Computed values

## A15 V3Si [Pm-3n, cubic]
DFT (PBEsol) results
compression modulus: 208 GPa
observed: bulk modulus = 176 GPa (300 K)

## delafossite CuInO2, at a pressure of 6 GPa
PET-OMAD-S (machine-learned potential) results
compression modulus: 159 GPa

## TiNb3 [P4/mmm, tetragonal]
PET-MAD-S 1.6 (machine-learned potential) results
compression modulus: 115 GPa

## GaSb
PET-OMAD-S (machine-learned potential) results
compression modulus: 48 GPa
observed: bulk modulus = 56.1 GPa (4-coordinated)

## HfMoN2 [P-6m2]
DFT (PBEsol) results
compression modulus: 311 GPa

## AgAl3 [P-6m2, hexagonal]
DFT (PBEsol) results
compression modulus: 92 GPa

## RuIrAgCu [P3m1, trigonal]
PET-MAD-S 1.6 (machine-learned potential) results
compression modulus: 184 GPa

## CaCdC2O6 [R-3, rhombohedral]
PET-OMAD-S (machine-learned potential) results
compression modulus: 90 GPa

## TaAgCuAl [P4mm, tetragonal]
DFT (PBEsol) results
compression modulus: 156 GPa

## fcc Ir [Fm-3m]
DFT (r2SCAN) results
compression modulus: 379 GPa
observed: bulk modulus = 370.37 GPa (cubic, 298 K)

## BN [F-43m, cubic], (111) plane strained biaxially by -1%
DFT (PBEsol) results
compression modulus: 412 GPa
observed: unstrained BN (cubic, F-43m): bulk modulus = 400 GPa

## TaNbAg2 [P4/mmm, tetragonal]
DFT (PBEsol) results
compression modulus: 172 GPa

## NaCl-type TlI
DFT (PBE) results
compression modulus: 14 GPa
observed: TlI (Cmcm): bulk modulus = 17.1 GPa

## Li2MgAg3 [P-3m1, trigonal]
PET-OMAD-S (machine-learned potential) results
compression modulus: 54 GPa

## WAs2 [C2/m, monoclinic]
DFT (PBEsol) results
compression modulus: 165 GPa

## LuAsO4 [I41/amd]
DFT (PBEsol) results
compression modulus: 147 GPa

## AlB2-type LuB2 [P6/mmm, hexagonal]
DFT (PBEsol) results
compression modulus: 188 GPa

## SrCaMg4Sb4 [C2/m]
PET-OMAD-S (machine-learned potential) results
compression modulus: 41 GPa

## Ti [P6/mmm]
PET-OMat-S (machine-learned potential) results
compression modulus: 106 GPa
observed: bulk modulus = 107 GPa (equation of state from high pressure-temperature diffraction)

## HfPd2Al [Fm-3m], on the lattice of HfCu2Al
DFT-LDA results
compression modulus: 297 GPa

## KI [Fm-3m], at 4 GPa
DFT (PBEsol) results
compression modulus: 30 GPa
observed: KI (rock-salt, Fm-3m) at ambient pressure: bulk modulus = 12.4 GPa

## cubic BaSnO3 [Pm-3m], at 20 GPa
DFT (PBE) results
compression modulus: 229 GPa
observed: BaSnO3 (cubic perovskite, Pm-3m): bulk modulus = 176 GPa (powder, 300 K, high-pressure synchrotron x-ray diffraction)

## Sc3InN4 [I4/mmm, tetragonal]
DFT (PBEsol) results
compression modulus: 203 GPa

## rock salt CaSe [Fm-3m, cubic], (001) plane strained biaxially by +1.2%
DFT (PBEsol) results
compression modulus: 48 GPa
observed: unstrained CaSe (Fm-3m): bulk modulus = 52 GPa (298 K, isothermal)

## NbWRhAl [P4mm, tetragonal]
PET-OMat-S (machine-learned potential) results
compression modulus: 190 GPa

## TaVC [P3m1]
DFT (r2SCAN) results
compression modulus: 250 GPa

## SnSi5 [I-4m2, tetragonal]
DFT-LDA results
compression modulus: 85 GPa

## Ta2NbN3 [P-6, hexagonal]
MACE-MPA-0 (machine-learned potential) results
compression modulus: 362 GPa

## ZrVB2 [P4/mmm]
DFT (PBEsol) results
compression modulus: 191 GPa

## ScSe [P63/mmc, hexagonal]
DFT (r2SCAN) results
compression modulus: 87 GPa

## anatase-type SnO2
PET-OMAD-S (machine-learned potential) results
compression modulus: 151 GPa
observed: SnO2 (P42/mnm): bulk modulus = 212.3 GPa (adiabatic)

## TaWMoP3 [P-6, hexagonal]
DFT (PBEsol) results
compression modulus: 236 GPa